First-principles data

At the r2SCAN level, the Y-Cu-Al compound Y2CuAl7 (#99) shows a wavelength (dip in reflectance) of 480 nm and a reflectance (dip in reflectance) of 59 %. At the r2SCAN level, B2 CoSi shows a shear modulus of 92.3 GPa, a Young's modulus of 242 GPa, a Poisson ratio of 0.31, a density of 6.85 g/cm³, a hydrostatic bulk modulus of 216 GPa and a universal anisotropy index of 0.06. In experiments on CoSi (B20, P213), the density is 6.5 g/cm³. In experiments on CoSi (P213), the bulk modulus is 207 GPa. At the r2SCAN+rVV10 level, the barium bismuth arsenide Ba4Bi5As2 (#10) shows a colour CIELAB (L*) of 75, a colour CIELAB (a*) of 0.00, a colour CIELAB (b*) of 7 and a colour CIELAB (C*) of 7. At the r2SCAN+rVV10 level, Mg2SnCl6 (P-31m) shows a mean electron mass of 1.10 electron masses.